Calculated properties

According to HISS+SOC, Al4NiRhRu2 [P4mm] has a volume of 13 Å^3/atom.
At the BEEF-vdW level, ScHf2NbC4 [P2/m] shows a volume of 12 Å^3/atom.
According to r2SCAN meta-GGA, InTi2 [Cmcm] has a volume of 18 Å^3/atom.
According to DFT (PBEsol), Ti2VTe4 [P-1] has a volume of 23 Å^3/atom.
According to SevenNet-0 (machine-learned potential), In3Ni2 [P-3m1] (+0.75% uniaxial deformation along [11-20]) has a volume of 18 Å^3/atom. Experiment gives unstrained In3Ni2 (P-3m1) a volume of 17.65 Å³/atom (diffraction).
According to r2SCAN meta-GGA, Co4Ni5Pt [Amm2] has a volume of 11 Å^3/atom.
According to DFT (PBEsol), sudburyite (palladium antimonide) has a volume of 20 Å^3/atom. In the lab, it shows a volume of 20.10 Å³/atom (diffraction).
At the PET-OMat-S (machine-learned potential) level, NiRuSi [P4/nmm] shows a volume of 12 Å^3/atom.
According to PET-OMat-S (machine-learned potential), CsPbIBr2 (cesium lead iodide dibromide) [Cmc2_1] has a volume of 44 Å^3/atom.
At the HSE06 hybrid DFT level, Sc3LaAs4Se4 [Pm] (biaxially strained by +0.75% in the (010) plane) shows a volume of 21 Å^3/atom.
According to r2SCAN meta-GGA, GaPd2Ba [R-3m] (biaxially strained by -0.5% in the (0001) plane) has a volume of 24 Å^3/atom.
At the r²SCAN+rVV10 level, SiC (silicon carbide) [Imm2] shows a volume of 14 Å^3/atom. Experimentally, SiC (R3m) has a volume of 10.33 Å³/atom (diffraction).
At the MACE-MPA-0 (machine-learned potential) level, Al2ScInN4 [P3m1] shows a volume of 13 Å^3/atom.
According to MACE-MPA-0+D3(BJ) (machine-learned potential), C7H10O5 [P1] has a volume of 9 Å^3/atom. Measurements on C7H10O5 (P1) find a volume of 8.71 Å³/atom (100 K, diffraction).
According to DFT (PBEsol), HgInPd10Se2 [I4/mmm] (biaxially strained by +2% in the (001) plane) has a volume of 16 Å^3/atom.
At the DFT (PBEsol) level, Fe5Pt4Ni [P4/mmm] shows a volume of 13 Å^3/atom.
According to r2SCAN meta-GGA, minium (red lead) has a volume of 19 Å^3/atom. In experiments on it, the volume is 18.20 Å³/atom (293 K, diffraction).
According to PET-OMat-S (machine-learned potential), NiGeO3 [R-3] (ordered, space group R-3, 25% unlike pairs) has a volume of 10 Å^3/atom.
According to r2SCAN meta-GGA, tetragonal mercuric oxide has a volume of 14 Å^3/atom. In the lab, HgO (Imm2) shows a volume of 16.13 Å³/atom (diffraction).
According to r2SCAN meta-GGA, Zn2MgBa [R3m] (+1% uniaxial deformation along [0001]) has a volume of 28 Å^3/atom.
At the MACE-MPA-0+D3(BJ) (machine-learned potential) level, Cu2In2S3Te [C2] (at 4 GPa) shows a volume of 22 Å^3/atom.
At the DFT (PBEsol) level, SnGe3STeSe2 [Aem2] shows a volume of 24 Å^3/atom.
At the DFT (PBEsol) level, InAuSc [P-62m] shows a volume of 20 Å^3/atom.
At the DFT (PBEsol) level, HgCd3Se4 [Pmm2] shows a volume of 28 Å^3/atom.